Calculated properties

We ran PET-MAD-S 1.6 (machine-learned potential) on BiLi2Rb (No. 166) (remark: without LO-TO splitting) and found that its highest optical phonon frequency at Γ is 368 cm^-1.
When Ta2SrO6 (No. 12) (+2.4% shear strain between [100] and [010]) is calculated with r2SCAN meta-GGA, the lowest ω_opt(Γ) (< 0 if imaginary) is 105.4 cm^-1, the average electronic part of the relative permittivity is 3.614 and the orientationally averaged refractive index in the long-wavelength limit is 1.901.
We ran DFT (PBEsol) on NiCu2O2 (No. 164) and found that its lowest ω_opt(Γ) (< 0 if imaginary) is -62.95 cm^-1.
When ordered Cs0.2K0.8H (No. 12) (-1% biaxial strain in the (001) plane) is calculated with sX-LDA, the calculated Eg^dir is 3.278 eV.
We ran PET-OMat-S (machine-learned potential) on Lu4SnC2Bi (P-6m2) (on the lattice of Lu4SnC2Sb) and found that its lowest ω_opt(Γ) (< 0 if imaginary) is 37.70 cm^-1.
We ran DFT (PBEsol) on SnRh5 (No. 65) and found that its atomic volume is 14.4 Å3/atom.
We ran DFT-LDA on ordered In0.75Al0.25P0.75As0.25 (No. 38) and found that its E_f is -0.29 eV atom⁻¹.
We ran PET-OMat-S (machine-learned potential) on GaNiMg4 (No. 97) and found that its shear modulus (VRH average) is 24.63 GPa, its Young's modulus (Voigt–Reuss–Hill average) is 64.72 GPa, its C11 is 74.96 GPa, its C12 is 55.93 GPa, its C13 is 39.65 GPa and its C33 is 101.2 GPa.
We ran DFT (PBEsol) on Ni2ZrMg (No. 225) and found that its electron-phonon coupling parameter is 0.406 and its mean free path of electrons at 300 K is 5.320 nm.
We ran Stillinger-Weber (force field) on wurtzite ZnTe (P63mc) (+2.4% biaxial strain in the (0001) plane) and found that its atomic volume is 29.1 Å3/atom. In experiments on unstrained ZnTe (P63mc), the volume is 27.59 Å³/atom (diffraction).
We ran DFT (PBEsol) on ordered Ba0.5Ca0.5AgTeF (No. 99) (at 1 GPa) and found that its static dielectric constant is 15.9.
When Pt9TiHf2 (No. 164) (-2.25% biaxial strain in the (0001) plane, other dimensions held) is calculated with r2SCAN meta-GGA, the density of states within about 0.4 eV of the Fermi energy is 0.393 states/eV per atom, the strain energy is 32.48 meV/atom and the mean in-plane stress (negative in compression) is -15.67 GPa.
We ran PET-MAD-S 1.6 (machine-learned potential) on ordered W0.5Mo1.5Ta0.5Nb0.5 (No. 35) and found that its lowest ω_opt(Γ) (< 0 if imaginary) is 57.82 cm^-1.
When ordered CuGa2AsSe1.5S0.5 (No. 5) is calculated with evGW0@r²SCAN, the calculated bandgap is 0.63 eV.
We ran HSE06 hybrid DFT on In2Al4N5P (P3m1) and found that its E_f is -0.69 eV atom⁻¹.
We ran HSE06 hybrid DFT on RuIr4 (No. 87) and found that its density of states within about 0.4 eV of the Fermi energy is 0.696 states/eV per atom and its ω_max(Γ) of the simulation cell is 227.7 cm^-1.
We ran MACE-MPA-0+D3(BJ) (machine-learned potential) on NbInS4 (No. 13) and found that its bulk modulus B0 is 74 GPa.
When CsHF (C2/m) (+1.5% uniaxial strain along [100]) is calculated with DFT (PBEsol), the lattice parameter along the a axis is 5.922 Å, the length of lattice vector b is 5.810 Å, the theoretical density is 3.672 g/cm³, the average nearest-neighbor distance is 1.982 Å, the minimum first-shell distance around H is 0.773 Å and the maximum first-shell bond length around hydrogen is 0.773 Å.
When RbNaTe (P4/nmm) is calculated with DFT (PBEsol), the electron effective mass is 0.21 m₀.
We ran PET-OMat-S (machine-learned potential) on Ti2WNi (P4/mmm) and found that its shear modulus (VRH average) is 52.06 GPa, its Young's modulus (Voigt–Reuss–Hill average) is 141.2 GPa, its C11 is 231.6 GPa, its C12 is 166.2 GPa, its C13 is 108.8 GPa and its C33 is 247.2 GPa.
We ran PBEsol+DMFT on RhPtB2 (No. 22) and found that its largest lasting magnetic moment of any d shell in the paramagnetic regime is 0.106 μB, its maximum equal-time d-shell moment is 1.254 μB and its ratio of the quasiparticle effective mass to the band mass is 1.090.
When SnSi3O8 (Pmmm) is calculated with r²SCAN+rVV10, the E_f is -2.53 eV atom⁻¹.
When SrLaAuSTe2 (Cmcm) (-1.6% biaxial strain in the (001) plane) is calculated with DFT (PBEsol), the strain energy is 4.512 meV/atom and the mean in-plane stress (negative in compression) is -1.660 GPa.
When ScIn2AlN4 (Cmmm) is calculated with r2SCAN meta-GGA (remark: without LO-TO splitting), the highest optical phonon frequency at Γ is 668 cm^-1.
When Ti2ZrSe6 (No. 148) (+3% biaxial strain in the (0001) plane) is calculated with HSE12s, the calculated Eg^dir is 0.996 eV.
We ran SevenNet-0 (machine-learned potential) on Ca4H6BrCl (No. 12) and found that its E_f is -1.03 eV atom⁻¹.
We ran DFT (PBEsol) on LuAcSe3 (No. 63) and found that its direction-averaged hole mass mh (harmonic mean) is 0.384 m₀, its shear modulus (VRH average) is 33.16 GPa, its Young's modulus (Voigt–Reuss–Hill average) is 85.18 GPa, its polycrystalline Poisson's ratio ν (Hill average) is 0.284 and its isotropic aggregate VP is 3.738 km/s.
We ran HSE06 hybrid DFT on YZrSb (P4/nmm) (remark: without LO-TO splitting) and found that its highest optical phonon frequency at Γ is 242 cm^-1.
When Be2Cd3S4Se (No. 160) is calculated with SG4, the direction-averaged hole mass mh (harmonic mean) is 0.344 m₀.
We ran HSE06 hybrid DFT on RbNa2H3 (Immm) (+1.5% uniaxial strain along [001], other dimensions held) and found that its calculated Eg^dir is 4.135 eV, its strain energy is 0.435 meV/atom and its uniaxial stress (tension positive) is 0.494 GPa.
We ran r2SCAN meta-GGA on Cu2Ru (No. 164) and found that its lowest ω_opt(Γ) (< 0 if imaginary) is 105.3 cm^-1, its ρph(300 K) in the ab plane is 12.86 uOhm cm, its e-ph resistivity at 300 K (I ∥ c) is 16.69 uOhm cm, its electron-phonon coupling parameter is 0.544 and its mean free path of electrons at 300 K is 5.546 nm.
We ran r2SCAN meta-GGA on TaScO4 (No. 15) and found that its average electronic part of the relative permittivity is 4.878 and its orientationally averaged refractive index in the long-wavelength limit is 2.209.